Calculated properties

crystal; space group; system; method; remark; result; expt.
Sc2TiN3; No. 63; -; r2SCAN; -; mean atomic volume 11 A^3/atom; -
KBa2O6I; No. 148; -; PBEsol; without LO-TO splitting; maximum zone-center phonon frequency (no LO-TO splitting) 694 1/cm; -
Hf4Fe3Rh; No. 123; -; TASK; doubtful; spin polarisation near the Fermi level -27.12 %; -
AgCd2GaTe4; Pm; -; LDA; -; heat of formation -0.1 eV per atom; -
CaCu2Ga; No. 166; -; r2SCAN+D4; -; mean atomic volume 19 A^3/atom; -
Rb2TlAs; No. 38; on the lattice of Cs2TlAs; HSE06; -; calculated smallest direct gap 0.653 eV; -
Ni5Ge; Cmme; spins ferromagnetic; PBEsol; -; heat of formation -0.2 eV per atom; -
Ga2Te2ClBr; No. 1; P1 order; PET-OMat-S (machine-learned potential); doubtful: it includes the strain energy of another functional's geometry; total energy with respect to the Cm-ordered phase -0.310 meV atom⁻¹; -
ZnO2; No. 205; +1.5% uniaxial strain along [111]; HSE06; -; calculated E_g 4.4 eV; ZnO2 (Pa-3): band gap 4.6 eV (nanostructure, optical absorption)
Fe6GaGe; No. 123; -1.5% biaxial strain in the (001) plane; PBEsol; -; ε_⊥ (normal to the (001) plane) 1.908 %; -
CuAl2-type Cr2B; -; +2% uniaxial strain along [001], other dimensions held; HSE06; -; calculated E_g 0.0 eV; unstrained Cr2B (tetragonal, I4/mcm): band gap 0 eV (metallic, no gap)
CuPN2; I-42d; +1.6% biaxial strain in the (100) plane; vdW-DF-cx; -; "strain energy 4.598 meV atom⁻¹; average in-plane normal stress (+ tensile, − compressive) 4.663 GPa"; -
MoCoNi2Si5; No. 44; +2% biaxial strain in the (100) plane, other dimensions held; r2SCAN; -; "average DOS within approximately ±0.2 eV of the Fermi level 0.526 states/eV per atom; strain energy 13.40 meV atom⁻¹; average in-plane normal stress (+ tensile, − compressive) 7.847 GPa"; -
C10H12O8; No. 2; -; r2SCAN50; -; calculated E_g 7.8 eV; -
Ru4Rh2NiAl7; No. 12; at 9 GPa; r2SCAN; -; "maximum distance from Ru to its first-shell neighbors 2.954 Å; volumetric strain -3.802 %"; -
Fe3Sn; No. 194; -; PBEsol+DMFT; -; "largest paramagnetic-state d-shell local moment at long times 1.646 μB; largest equal-time local magnetic moment of any d shell 2.249 μB; quasiparticle mass enhancement 4.325"; -
YTaNi2Sn2; No. 160; -; LDA; -; calculated E_g 0.3 eV; -
BaMoW2Se3; No. 11; -; r2SCAN; -; heat of formation -0.8 eV per atom; -
Sn5Ge6C; No. 156; -; MS2; -; mean atomic volume 26 A^3/atom; -
ScPt2Hg; No. 123; -; PBEsol; -; heat of formation -0.7 eV per atom; -
Pd5Ag2As; No. 139; -; PBEsol; -; average DOS within approximately ±0.2 eV of the Fermi level 0.493 states/eV per atom; -
V3WSi2C6; No. 156; P3m1 order with 0% unlike pairs; PBEsol; -; mean atomic volume 11 A^3/atom; -
CdSn3O4; I4mm; at 2 GPa; HSE06+D3; -; volumetric strain -4.435 %; -
SnGePb4; Cm; -; PBEsol; -; calculated E_g 0.0 eV; -
TiCoGe; P-62m; -; LDA; -; magnetization M 0.0 Bohr magnetons per atom; -
Ta3N5; Cmcm; +1% biaxial strain in the (100) plane, other dimensions held; r2SCAN; -; "strain energy 4.096 meV atom⁻¹; average in-plane normal stress (+ tensile, − compressive) 5.384 GPa"; -
Hg4SSe2Te; No. 160; +1.5% biaxial strain in the (10-10) plane, other dimensions held; HSE06; -; calculated E_g 0.0 eV; -
CaS2C2O6Cl6; No. 148; -; PBEsol+D3(BJ); -; electron effective mass 1.62 mₑ; -
La2Hf2O7; C2/m; -; r2SCAN; -; Hf-site bond length averaged over the 4 nearest neighbours 1.977 Å; -
Mg3Al2P4; No. 15; at 6 GPa; PBEsol+D3; -; calculated E_g 1.1 eV; -
Nb2AlC MAX phase; P63/mmc; -; optB86b-vdW; doubtful: it includes the strain energy of another functional's geometry; heat of formation -0.6 eV per atom; -
LiRuO3; No. 148; -; SevenNet-l3i5 (machine-learned potential); -; heat of formation -1.2 eV per atom; -